DFT results

Lu<sub>2</sub>Pd<sub>4</sub>ZnSn (P4/mmm) by PBE -> density 10.89 g/cm³, energy above competing phases 21 meV/atom, cohesive energy 4.22 eV/atom, states at Fermi level 0.49 per eV per atom
FePt5Si (P4/mmm) by r2SCAN -> formation energy -0.51 eV/atom
MoAlB MAB phase (Cmcm) by r2SCAN -> formation energy -0.48 eV/atom [expt.: formation enthalpy -132 kJ/mol (layered orthorhombic MoAlB, ceramic, 298 K, thermal analysis and calorimetry with literature data for MoB and Al)]
Li<sub>3</sub>Cr<sub>3</sub>V<sub>2</sub>S<sub>8</sub> (P-3m1) by r2SCAN+rVV10 -> volume 15.3 Å³/atom
LiCuMnTe<sub>2</sub> (Fdd2) by r2SCAN -> volume 24.1 Å³/atom
Cu<sub>3</sub>TeSe<sub>3</sub>Cl (R3m) by r2SCAN+rVV10 -> volume 22.4 Å³/atom
bromine monofluoride (P2<sub>1</sub>) by r2SCAN+rVV10 -> formation energy -0.55 eV/atom
Rb<sub>2</sub>AgRuBr<sub>6</sub> (P-3m1) by r2SCAN -> largest atomic moment 0.77 μB, magnetisation 0.00 T, lead of parallel spins over the best other order -2 meV per magnetic atom